First-principles data

Compound, Space group, System, Theory, Remark, Result, observed
ScTi3S6, No. 148, -, DFT (r2SCAN), -, volume 18.7 Å³ per atom, -
YCu4Sn, No. 216, -, DFT (r2SCAN), -, energy of formation -0.20 eV per atom, -
LuInS2, No. 166, -, r2SCAN+rVV10, -, net moment 0.00 μB per atom, -
NaSb, No. 142, -, hybrid DFT (HSE06), -, energy of formation -0.37 eV per atom, NaSb (P21/c): formation enthalpy = -66.2 kJ/mol
Tl5Mo6Te8, No. 6, no spin, DFT (r2SCAN), -, density 7.38 g/cm³; cohesive energy 3.61 eV/atom; states at Fermi level 0.166 per eV per atom, -
LiGa2F7, No. 21, -, DFT (r2SCAN), -, net moment 0.00 μB per atom, -
Ba6N3Br2Cl, No. 164, -, r2SCAN+rVV10, -, density 5.19 g/cm³; energy above competing phases 0 meV/atom; cohesive energy 4.22 eV/atom, -
NaLiTe, P-62m, -, DFT (PBE), -, energy of formation -0.98 eV per atom, -
Os2VAl, No. 225, -, DFT (r2SCAN), -, net moment 0.00 μB per atom, -
KLiF2, P4/nmm, -, hybrid DFT (HSE06), -, computed least direct gap 9.14 eV, -
Gd2OSe2, No. 62, -, r2SCAN+rVV10, -, net moment 0.00 μB per atom, -
Zr2OsPtSb2, No. 31, -, hybrid DFT (HSE06), -, computed least direct gap 1.82 eV, -
MgBe4SiP2, No. 166, -, hybrid DFT (HSE06), -, computed least direct gap 1.56 eV, -
Ni(OH)3·H2O, No. 5, -, r2SCAN+U+rVV10, -, energy of formation -1.01 eV per atom, -
Co2B2O5, No. 2, -, DFT (r2SCAN), the magnetic order is undecided, largest atomic moment 2.57 μB, -
NiPS, No. 15, -, DFT (r2SCAN), -, energy of formation -0.45 eV per atom, -
Co4Si3B, No. 146, -, DFT (r2SCAN), the magnetic order is undecided, net moment 0.00 μB per atom, -
CaBeSi, No. 194, -, DFT (PBE), -, volume 18.9 Å³ per atom, -
Cs2SnO2F2, No. 139, -, DFT (r2SCAN), -, energy of formation -2.32 eV per atom, -
Na2Mo2O7, No. 162, -, DFT (PBE), -, volume 19.5 Å³ per atom, -
MnIrGe, No. 129, -, DFT (r2SCAN), -, net moment 0.00 μB per atom, -
ScRu3B, No. 221, -, DFT (PBE), -, energy of formation -0.30 eV per atom, -
AgCrO2, C2/m, -, DFT (PBEsol), -, volume 11.5 Å³ per atom, AgCrO2 (R-3m): volume = 11.90 Å³/atom (diffraction)
Cs4C5O11(CO3), No. 1, -, DFT (r2SCAN), -, computed band gap 2.98 eV, -